Calculations on HfTi2N2 (Immm) (at 7.5 GPa) with PBEsol (remark: without LO-TO splitting) yield a maximum zone-center phonon frequency (no LO-TO splitting) of 657 cm-1.

Calculations on Cr4Pd (Fmmm) with r2SCAN (remark: without LO-TO splitting) yield a maximum zone-center phonon frequency (no LO-TO splitting) of 306 cm-1.

With r2SCAN, we obtain for Cu2CdSiS2Te2 (Fmm2) (remark: without LO-TO splitting) a maximum zone-center phonon frequency (no LO-TO splitting) of 437 cm-1.

Calculations on Pb2SiC (P3m1) with PET-MAD-S 1.6 (machine-learned potential) (remark: without LO-TO splitting) yield a maximum zone-center phonon frequency (no LO-TO splitting) of 794 cm-1.

Calculations on Ba4N2HI (R-3m) (on the lattice of Ba4N2HBr) with r2SCAN (remark: without LO-TO splitting) yield a maximum zone-center phonon frequency (no LO-TO splitting) of 771 cm-1.

With PBEsol, we obtain for Cd3S2Te (I-4m2) (remark: without LO-TO splitting) a maximum zone-center phonon frequency (no LO-TO splitting) of 266 cm-1.

With LDA, we obtain for litharge (PbO) (+1.6% [100] uniaxial strain) (remark: without LO-TO splitting) a maximum zone-center phonon frequency (no LO-TO splitting) of 444 cm-1.

Calculations on β-cristobalite SiO2 (I-42d) (under biaxial strain of +4.5% in the (110) plane) with non-SCC DFTB (tight binding) (remark: without LO-TO splitting) yield a maximum zone-center phonon frequency (no LO-TO splitting) of 1186 cm-1. As measured, unstrained SiO2 (P42/mnm) has a highest zone-centre phonon of 966.2 cm⁻¹ (Raman).

Calculations on AuGeTe4 (C2/m) (-2.4% biaxial strain in the (010) plane) with PBEsol (remark: without LO-TO splitting) yield a maximum zone-center phonon frequency (no LO-TO splitting) of 167 cm-1.

With B3LYP+SOC, we obtain for Ag2CdSiSe4 (I-42m) (remark: without LO-TO splitting) a maximum zone-center phonon frequency (no LO-TO splitting) of 392 cm-1.

Calculations on LiNi2IO6 (R3) with SevenNet-0 (machine-learned potential) (remark: without LO-TO splitting) yield a maximum zone-center phonon frequency (no LO-TO splitting) of 625 cm-1.

Calculations on Zr2AgAl (P4/mmm) (+1% [110] uniaxial strain) with HSE06 (remark: without LO-TO splitting) yield a maximum zone-center phonon frequency (no LO-TO splitting) of 298 cm-1.

With vdW-DF, we obtain for NiAl2 (Fm-3m) (remark: without LO-TO splitting) a maximum zone-center phonon frequency (no LO-TO splitting) of 286 cm-1.

Calculations on B2 IrAl (under biaxial strain of +1.5% in the (110) plane) with MACE-MPA-0 (machine-learned potential) (remark: without LO-TO splitting) yield a maximum zone-center phonon frequency (no LO-TO splitting) of 260 cm-1.

With r2SCAN+rVV10, we obtain for Pb2P2Te5 (P-3m1) (remark: without LO-TO splitting) a maximum zone-center phonon frequency (no LO-TO splitting) of 255 cm-1.

Calculations on tetragonal LaVO4 with PBEsol (remark: without LO-TO splitting) yield a maximum zone-center phonon frequency (no LO-TO splitting) of 869 cm-1. Experimentally, LaVO4 (P21/c) has a highest zone-centre phonon of 882 cm⁻¹ (single crystal, polarized Raman).

Calculations on CaYC4 (Cmmm) with r2SCAN (remark: without LO-TO splitting) yield a maximum zone-center phonon frequency (no LO-TO splitting) of 1817 cm-1.

Calculations on wurtzite ZnTe (P6_3mc) (under biaxial strain of +2% in the (11-20) plane) with r2SCAN (remark: without LO-TO splitting) yield a maximum zone-center phonon frequency (no LO-TO splitting) of 172 cm-1. When unstrained ZnTe (zinc blende, F-43m) is measured, the highest zone-centre phonon is 177 cm⁻¹ (single crystal, 300 K, off-resonance Raman).

Calculations on S (Cmme) with rVV10 (remark: doubtful: it relaxed to a cell whose proportions differ from the given one's by over 8%; without LO-TO splitting) yield a maximum zone-center phonon frequency (no LO-TO splitting) of 700 cm-1. As measured, S (Fddd) has a highest zone-centre phonon of 477 cm⁻¹ (the highest of the modes with A_g symmetry, below 20 K, by vibrational spectroscopy).

Calculations on Au5Sn (C2/m) with PBEsol (remark: without LO-TO splitting) yield a maximum zone-center phonon frequency (no LO-TO splitting) of 139 cm-1.

Calculations on Ti2IrSi3 (P4/mmm) with PBEsol (remark: without LO-TO splitting) yield a maximum zone-center phonon frequency (no LO-TO splitting) of 419 cm-1.

Calculations on Ti2VSi3 (Amm2) (at 12 GPa) with PBEsol (remark: without LO-TO splitting) yield a maximum zone-center phonon frequency (no LO-TO splitting) of 451 cm-1.

Calculations on PtAg2Cu4 (I4/mmm) with EAM (force field) (remark: doubtful: it relaxed to a cell whose proportions differ from the given one's by over 8%; without LO-TO splitting) yield a maximum zone-center phonon frequency (no LO-TO splitting) of 245 cm-1.

Calculations on Ca8N2Sb2TeSe (Amm2) with r2SCAN (remark: without LO-TO splitting) yield a maximum zone-center phonon frequency (no LO-TO splitting) of 472 cm-1.